Simulation summary

[PBEsol] Li3Ga (Fm-3m): ΔEf = -0.21 eV atom⁻¹
[PET-MAD-S 1.6 (machine-learned potential)] Ga2Al3P2N3 (R3m, no. 160): lowest optical phonon frequency at Γ (imaginary shown as negative) = 68.95 cm^-1
[PBEsol] GaAl4Sb3As2 (R3m): lowest optical phonon frequency at Γ (imaginary shown as negative) = 37.03 cm^-1
[r2SCAN] Sc2ZrPdPt2 (C2/c, no. 15): density of electronic states g(E) within roughly 0.4 eV on either side of the Fermi level = 0.487 states/eV per atom
[PBEsol] W3Si2Ge4 (C2): isotropic aggregate VS = 3.240 km/s, θD from elastic constants = 440.5 K
[r2SCAN] Zr2AgIn (P4/mmm): electrical resistivity at 300 K = 31.5 micro-ohm cm
[HSE06] YMoN3 (Pmc21): mean atomic volume = 12.9 Å³/atom
[r2SCAN+SOC] ReRh2 (Cmcm, no. 63), at p = 5 GPa: mean atomic volume = 13.7 Å³/atom
[r2SCAN] Ga4Al3NAs6 (R3m, no. 160): mean atomic volume = 21.0 Å³/atom
[rVV10] KCaSb (P4/nmm, no. 129): θD from elastic constants = 177.2 K
[HISS+SOC] W2Nb (Cmcm, no. 63), +1.2% (100) biaxial strain: mean atomic volume = 16.6 Å³/atom
[TPSSh] CsRbH2I4 (I422, no. 97): calculated minimum direct band gap = 4.754 eV
[r2SCAN] Sn2Ge4Si3C3 (Cm, no. 8): ρ = 4.986 g/cm^3, ⟨dNN⟩ = 2.157 Å, unit-cell edge length a = 6.355 Å, b lattice parameter = 11.00 Å, lattice constant c = 6.175 Å, conventional-cell β = 90.01 degrees
[r2SCAN+D3(BJ)] H2P2ZrO6 (P-3, no. 147): ΔEf = -2.32 eV atom⁻¹
[LDA] RhPTe (P213, no. 198): me* = 2.50 mₑ
[PBEsol] cubic dicalcium germanide (remark: without LO-TO splitting): highest phonon wavenumber at q = 0 (without LO–TO splitting) = 190 cm^-1
[PET-OMat-S+D3(BJ) (machine-learned potential)] LiCd2InSe2S2 (Fmm2, no. 42): lowest optical phonon frequency at Γ (imaginary shown as negative) = 54.99 cm^-1
[PET-OMAD-S (machine-learned potential)] D1a MoNi4: C44 = 129.4 GPa, ν (Hill average) = 0.322, isotropic aggregate VP = 6.022 km/s, isotropic aggregate VS = 3.086 km/s, θD from elastic constants = 459.3 K
[PBEsol+D3] Na2HgO2 (I4/mmm, no. 139), uniaxial strain ∥ [100]: -1%: mean atomic volume = 14.6 Å³/atom; vs expt.: unstrained Na2HgO2 (I4/mmm): volume = 15.58 Å³/atom (diffraction)
[PET-OMat-S (machine-learned potential)] Be3MgSeTe3 (R3m, no. 160), -2.4% [0001] uniaxial strain, lateral dimensions fixed: lowest optical phonon frequency at Γ (imaginary shown as negative) = 34.39 cm^-1
[r2SCAN+SOC] Ti6Nb2VZn3 (Cmmm), +2.4% biaxial strain in the (001) plane, other dimensions held: density of electronic states g(E) within roughly 0.4 eV on either side of the Fermi level = 1.318 states/eV per atom, energy relative to the unstrained structure = 15.28 meV atom⁻¹, average in-plane stress (tensile positive) = 5.887 GPa
[PBEsol] gallium(III) phosphate (F-43m, no. 216) (remark: without LO-TO splitting): highest phonon wavenumber at q = 0 (without LO–TO splitting) = 1162 cm^-1
[DSH] CsNaOsO4 (I-4): calculated minimum direct band gap = 5.165 eV
[PET-OMat-S (machine-learned potential)] Be2ZnAs2 (P3m1): Hill-averaged shear modulus GH = 26.86 GPa, modulus of elasticity (Hill average) = 69.61 GPa, C11 = 127.3 GPa, C12 = 55.23 GPa, C13 = 20.00 GPa, C33 = 86.77 GPa